Calculated properties

KTiOSe (#25), -0.75% biaxial strain in the (100) plane by DFT (PBEsol) → lattice parameter a 3.500 Å, cell parameter along the b axis 4.215 Å, lattice parameter c 6.186 Å, ρ_calc 3.310 g/cm³, avg. NN distance rNN 2.229 Å, minimum distance from O to its nearest neighbors 1.914 Å
CsInHf2O6 (#123), at 6 GPa by DFT (PBE) → lowest ω_opt(Γ) (< 0 if imaginary) -170.8 cm⁻¹
ordered CdS0.5Se0.5 (#123), -0.8% uniaxial strain along [001] by PBEsol+SOC → lowest ω_opt(Γ) (< 0 if imaginary) 36.37 cm⁻¹
LaLuF6 (#10) by DFT (PBEsol) → average distance from the La site to its 8 nearest neighbors 2.383 Å
PbSnO3 (#99) by PET-MAD-S 1.6 (machine-learned potential) → V/N 13.8 Å^3/atom; vs lab value: PbSnO3 (Fd-3m): volume 15.39 Å³/atom (diffraction)
Ga4Al3Sb3As4 (#160) by PET-MAD-S 1.6 (machine-learned potential) → lowest ω_opt(Γ) (< 0 if imaginary) 30.80 cm⁻¹
SrHgPI (#25), on the lattice of SrHgPBr by DFT (PBE) (remark: without LO-TO splitting) → highest Γ-point phonon frequency 333 cm⁻¹
BaCd2P2 (P-3m1) by WC → calculated Eg^dir 0.792 eV; vs lab value: band gap 1.46 eV (powder, photoluminescence)